Q: What does LDA give for rhombohedral HfZr<sub>2</sub>WF<sub>12</sub> in R-3m, #166 (ε_[1-100] = +0.75%, uniaxial)?
A: The average volume per atom is 16 Å3/atom.

Q: What does PET-OMAD-S (machine-learned potential) give for orthorhombic ZrTa<sub>2</sub>TiSi<sub>4</sub> in Pmm2, #25 (remark: doubtful: it relaxed to a cell whose proportions differ from the given one's by over 8%)?
A: The lowest zone-center optical phonon frequency (negative if imaginary) is 65.28 cm^-1.

Q: What does MACE-MPA-0 (machine-learned potential) give for trigonal ordered InP<sub>0.5</sub>Sb<sub>0.5</sub> in P3m1, #156?
A: The G<sub>VRH</sub> is 19.59 GPa, the E<sub>Hill</sub> is 51.97 GPa, the elastic stiffness constant C<sub>11</sub> is 74.99 GPa, the elastic stiffness constant C<sub>12</sub> is 41.28 GPa, the elastic stiffness constant C<sub>13</sub> is 30.24 GPa and the elastic stiffness constant C<sub>33</sub> is 95.79 GPa.

Task: estimate the vdW-DF-cx result for orthorhombic ordered Hf<sub>0.25</sub>Zr<sub>0.75</sub>O<sub>2</sub> in Amm2, #38 ((001)-plane biaxial strain: -2%).
Answer: average electron effective mass 0.88 mₑ

Q: What does WC give for rhombohedral ordered In<sub>0.5</sub>Al<sub>0.5</sub>Bi in R-3m, #166?
A: The density of states within about 0.2 eV of the Fermi energy is 0.615 states/eV per atom and the mean Fermi velocity ⟨v<sub>F</sub>⟩ is 8.136 10⁵ m/s.

Q: What does PBEsol give for orthorhombic ZrGeSi<sub>2</sub>O<sub>8</sub> in Imm2, #44?
A: The D<sub>calc</sub> is 5.042 g/cm3, the mean NN distance is 1.813 Å, the lattice parameter a is 6.155 Å, the unit-cell edge length b is 6.402 Å, the lattice parameter c is 5.818 Å and the mean Zr-site bond distance (CN = 6) is 2.035 Å.

Task: estimate the LDA result for trigonal Co<sub>2</sub>NiSi<sub>6</sub> in P-3m1, #164 ((0001)-plane biaxial strain: -2.4%).
Answer: calculated electronic band gap 0.0 eV

Q: What does PBE give for trigonal ScYAlN<sub>3</sub> in P3m1, #156 (in the ScInAlN<sub>3</sub> lattice) (remark: doubtful: the gap is so narrow that the bands may be crossed or inverted)?
A: The calculated electronic band gap is 0.1 eV.

Q: What does LDA give for tetragonal KLaTi<sub>2</sub>O<sub>6</sub> in P4/mmm, #123 (P4/mmm-ordered, unlike-pair fraction 33%)?
A: The lattice parameter a is 3.849 Å, the lattice parameter c is 7.743 Å, the D<sub>calc</sub> is 5.353 g/cm3 and the mean NN distance is 2.072 Å.

Task: estimate the PBE result for monoclinic InGaAlN<sub>3</sub> in Cc, #9 (ε_[010] = +1.6%, uniaxial).
Answer: E<sub>strain</sub> 2.331 meV per atom and applied uniaxial stress (σ > 0 for tension) 3.767 GPa

Task: estimate the r2SCAN result for trigonal Zr<sub>3</sub>WMo<sub>2</sub>N<sub>6</sub> in P3m1, #156 (pressurized to 20 GPa).
Answer: ΔV/V<sub>0</sub> -5.924 %

Task: estimate the PBEsol result for rhombohedral KSe<sub>3</sub>Cl in R3m, #160.
Answer: D<sub>calc</sub> 3.380 g/cm3, mean NN distance 2.631 Å, lattice parameter a 7.439 Å, lattice parameter c 9.578 Å and average first-shell bond length around the Se site 2.422 Å

Task: estimate the PBE+U result for cubic CsKMnF<sub>6</sub> in F-43m, #216.
Answer: calculated electronic band gap 3.3 eV

Task: estimate the r2SCAN result for orthorhombic Co<sub>4</sub>NiSi<sub>10</sub> in Immm, #71 (pressurized to 2 GPa).
Answer: density of states within about 0.4 eV of the Fermi energy 0.268 states/eV per atom

Q: What does PET-MAD-S 1.6 (machine-learned potential) give for willemite-II silicon nitride (pressurized to 20 GPa)?
A: The average volume per atom is 9 Å3/atom.
When Si3N4 (P63/m) at ambient pressure is measured, the volume is 10.39 Å³/atom (150 K, diffraction).

Q: What does PBE give for δ-niobium nitride?
A: The average volume per atom is 11 Å3/atom.
When NbN (Fm-3m) is measured, the volume is 10.47 Å³/atom (diffraction).

Q: What does AM05 give for hexagonal indium nitride in P-6m2, #187?
A: The heat of formation is 0.4 eV atom⁻¹.
Measurements on InN (P63mc) find a formation enthalpy of -4.2 kcal/mol (298 K).

Task: estimate the optB88-vdW result for B1 hafnium nitride.
Answer: average volume per atom 12 Å3/atom
Measurements on it find a volume of 11.53 Å³/atom (diffraction).

Task: estimate the optB88-vdW result for tetragonal CuSnO<sub>2</sub> in P4mm, #99 ((001)-plane biaxial strain: +1%).
Answer: density of states within about 0.2 eV of the Fermi energy 0.383 states/eV per atom and mean Fermi velocity ⟨v<sub>F</sub>⟩ 3.526 10⁵ m/s

Q: What does LDA give for CuScO2 in P4/mmm (remark: doubtful: it includes the strain energy of another functional's geometry)?
A: The heat of formation is -2.2 eV atom⁻¹.

Q: What does PBE+D3(BJ) give for tetragonal ordered Cd<sub>0.5</sub>Hg<sub>0.5</sub>Br<sub>2</sub> in P-4m2, #115 ((001)-plane biaxial strain: +2%)?
A: The mean clamped-ion dielectric constant is 4.370 and the directionally averaged long-wavelength refractive index is 2.091.

Q: What does PBE give for orthorhombic MgCoO<sub>2</sub> in Pmn2<sub>1</sub>, #31 (remark: not the ground state)?
A: The average volume per atom is 12 Å3/atom.

Q: What does r2SCAN give for GePN3 in Amm2?
A: The orientationally averaged effective hole mass (harmonic average) is 0.854 mₑ.

Q: What does PBEsol give for orthorhombic Hf<sub>2</sub>ZrV in Imm2, #44 ((001)-plane biaxial strain: +1%, cell clamped out of plane)?
A: The density of states within about 0.2 eV of the Fermi energy is 1.391 states/eV per atom, the mean Fermi velocity ⟨v<sub>F</sub>⟩ is 2.190 10⁵ m/s, the spin polarization near E<sub>F</sub> is -35.86 % and the largest single-site spin moment (m<sub>max</sub>) is 1.967 μ_B.

Task: estimate the WC result for monoclinic Al<sub>6</sub>N<sub>5</sub>P in Cm, #8.
Answer: calculated smallest direct gap 0.701 eV

Q: What does PBEsol give for tetragonal CaNi<sub>2</sub>P<sub>2</sub> in I4/mmm, #139 (ε_[001] = +2.4%, uniaxial)?
A: The density of states within about 0.2 eV of the Fermi energy is 0.453 states/eV per atom, the E<sub>strain</sub> is 4.560 meV per atom and the applied uniaxial stress (σ > 0 for tension) is 4.210 GPa.

Task: estimate the SevenNet-0 (machine-learned potential) result for sinoite (disilicon dinitride oxide) (ε_[010] = +2%, uniaxial).
Answer: average volume per atom 12 Å3/atom
Experimentally, unstrained Si2N2O (Cmc21) has a volume of 11.81 Å³/atom (diffraction).

Q: What does r2SCAN give for tetragonal scandium niobate in P-4m2, #115?
A: The calculated electronic band gap is 2.3 eV.
As measured, ScNbO4 (monoclinic wolframite-type, P2/c) has a band gap of 4.8 eV (powder, UV-vis diffuse reflectance).

Task: estimate the PBEsol result for rhombohedral ordered Ga<sub>0.5</sub>Al<sub>0.5</sub>N in R3m, #160.
Answer: average volume per atom 11 Å3/atom

Task: estimate the PBE result for tetragonal BaHfO<sub>2</sub>Cl<sub>2</sub> in P4mm, #99.
Answer: average electron effective mass 0.76 mₑ

Q: What does vdW-DF-C09 give for L10 AuAg?
A: The G<sub>VRH</sub> is 35.13 GPa, the E<sub>Hill</sub> is 97.34 GPa, the free-carrier plasma energy averaged over all directions is 8.684 eV, the ab-plane unscreened plasma frequency is 8.793 eV, the Drude plasma frequency for light polarized along c is 8.461 eV and the (ρλ)_avg over directions is 9.077 10⁻¹⁶ Ω m².
In the lab, Au0.5Ag0.5 (alloy, Fm-3m) shows a plasma energy of 9.02 eV (film, Drude term of a Drude plus two-critical-point model).

Q: What does r2SCAN give for NiAs-type MgTe in P63/mmc?
A: The average electron effective mass is 0.29 mₑ.